Computed values

## Ca2Ru3O8 in C2/m
HSE06 results
theoretical energy band gap: 1.77 eV

## orthorhombic Nb$_2$Ge in Pnma, No. 62
r²SCAN results
theoretical energy band gap: 0.00 eV
experiment: Nb2Ge (phase not stated): band gap 0 eV (a metal, no gap)

## orthorhombic Y$_2$TeS$_2$ in Immm, No. 71
HSE06 results
theoretical energy band gap: 2.64 eV

## orthorhombic beryllium diiodide (BeI$_2$) in Ibam, No. 72
HSE06+D3 results
theoretical energy band gap: 4.65 eV

## CaGa2S4 in Cccm
DD-r2SCANH with spin-orbit coupling results
theoretical energy band gap: 4.36 eV
experiment: CaGa2S4 (orthorhombic, Fddd): band gap 4.2 eV

## CdSi2O5 in Pbam
DD-RSH-CAM with spin-orbit coupling results
theoretical energy band gap: 7.03 eV

## chalcopyrite LISe
evGW0 results
theoretical energy band gap: 3.26 eV
experiment: LiInSe2 (Pna21): band gap 2.86 eV

## tetragonal BaCdAsF in P4/nmm, No. 129
DD-r2SCANH with spin-orbit coupling results
theoretical energy band gap: 1.88 eV

## rhombohedral CaCu$_4$As$_2$ in R$\bar{3}$m, No. 166
r2SCAN+rVV10 results
theoretical energy band gap: 0.00 eV

## wolframite-type scandium orthotantalate
G0W0 with spin-orbit coupling results
theoretical energy band gap: 6.35 eV

## tetragonal V$_5$S$_4$ in I4/m, No. 87
PBEsol results
theoretical energy band gap: 0.00 eV

## monoclinic Mg$_2$Ag$_5$ in C2/c, No. 15
r²SCAN results
theoretical energy band gap: 0.00 eV

## triclinic Rb$_2$Li$_2$GeO$_4$ in P$\bar{1}$, No. 2
HSE06 results
theoretical energy band gap: 5.39 eV

## rhombohedral PtTe in R$\bar{3}$m, No. 166
vdW-DF3-opt2 results
theoretical energy band gap: 0.00 eV
experiment: band gap 0 eV (a metal, no gap)

## monoclinic Mg$_2$AuInS$_4$ in Cm, No. 8
HSE06 results
theoretical energy band gap: 1.21 eV

## K2ZnSi2O6 in C2221
DD-r2SCANH with spin-orbit coupling results
theoretical energy band gap: 8.32 eV

## AgIn3Sb2Te2 in P-4m2
HSEsol results
theoretical energy band gap: 0.45 eV

## monoclinic magnesium pyrovanadate (Mg$_2$V$_2$O$_7$) in C2/c, No. 15
GW (G0W0 from r2SCAN) results
theoretical energy band gap: 5.86 eV

## zinc monoxide (ZnO)
HSEsol results
theoretical energy band gap: 2.47 eV
experiment: band gap 3.4 eV (298 K)

## AgCuAl2Te4 in I-4
HSE06 results
theoretical energy band gap: 2.08 eV

## YMoN2 in Pnma
HSE06 results
theoretical energy band gap: 0.00 eV

## monoclinic AgRhS$_2$ in P2$_1$/m, No. 11
HSE06 results
theoretical energy band gap: 1.64 eV

## Mg2Si2AsP3 in C2
G0W0 with spin-orbit coupling results
theoretical energy band gap: 2.27 eV

## tetragonal AgAl$_3$As$_2$Te$_2$ in P$\bar{4}$m2, No. 115
DD-RSH-CAM with spin-orbit coupling results
theoretical energy band gap: 1.70 eV

## tetragonal CaBeSe$_2$ in I$\bar{4}$2d, No. 122
HSE06 results
theoretical energy band gap: 3.28 eV

## NiGeO3 in R-3
HSE06 results
theoretical energy band gap: 4.76 eV

## monoclinic Y$_2$O$_2$(O$_2$) in C2/m, No. 12
r2SCANh results
theoretical energy band gap: 5.40 eV

## Gd2SiO5 in P21/c
HSE06 results
theoretical energy band gap: 6.50 eV
experiment: band gap 5.95 eV

## orthorhombic Cd$_3$TeSe$_2$ in Fdd2, No. 43
r2SCAN+rVV10 results
theoretical energy band gap: 0.99 eV

## chalcopyrite BeGeP$_2$
HSE06 results
theoretical energy band gap: 1.53 eV

## tetragonal BaAg$_2$Au$_4$ in I4/mmm, No. 139
r²SCAN results
theoretical energy band gap: 0.00 eV

## cubic gadolinium monobismuthide (GdBi) in Fm$\bar{3}$m, No. 225
r²SCAN results
theoretical energy band gap: 0.00 eV